Simulation summary

* tetragonal Zn3SeTe2 in I-4m2: r²SCAN+rVV10+SOC atomic volume 26.2 Å^3/atom
* tetragonal PZT 50/50 in P4mm: PET-MAD-S 1.6+D3(BJ) (machine-learned potential) atomic volume 13.6 Å^3/atom
* Mg2ScNbO6 in P4/mmm: SevenNet-l3i5 (machine-learned potential) atomic volume 12.9 Å^3/atom
* NbTiSiGe in Pmmm, at 2.5 GPa: optB88-vdW atomic volume 16.0 Å^3/atom
* In2GaAlO6 in P-6m2, at 3 GPa: RPBE atomic volume 11.8 Å^3/atom
* AuAl in Cmmm: DFT (LDA) atomic volume 16.1 Å^3/atom
* hexagonal GST124: rVV10 atomic volume 32.5 Å^3/atom
* tetragonal BaNi2As2 in I4/mmm, P = 8 GPa: DFT-PBEsol atomic volume 17.7 Å^3/atom
* orthorhombic AuCuSn8 in C222: DFT-PBE atomic volume 25.5 Å^3/atom
* Pt4SiGe3 in Pm: MACE-MPA-0 (machine-learned potential) atomic volume 16.4 Å^3/atom
* tetragonal Rb2NaBiF6 in P4/mmm: AM05 atomic volume 19.9 Å^3/atom [observed: Rb2NaBiF6 (Fm-3m): volume 18.24 Å³/atom (diffraction)]
* orthorhombic GeTeO4 in Cmmm: DFT-PBE atomic volume 12.6 Å^3/atom
* LaNi4C in P6/mmm: DFT-PBE atomic volume 12.9 Å^3/atom
* monoclinic PbCdCl4 in P2/m: rev-vdW-DF2 atomic volume 27.7 Å^3/atom
* beta-silicon carbide, +1.5% (001) biaxial strain: Tersoff (force field) atomic volume 10.5 Å^3/atom [observed: unstrained SiC (F-43m): volume 10.35 Å³/atom (diffraction)]
* tellurium-I: RPBE+D3 atomic volume 33.9 Å^3/atom [observed: volume 33.94 Å³/atom (diffraction)]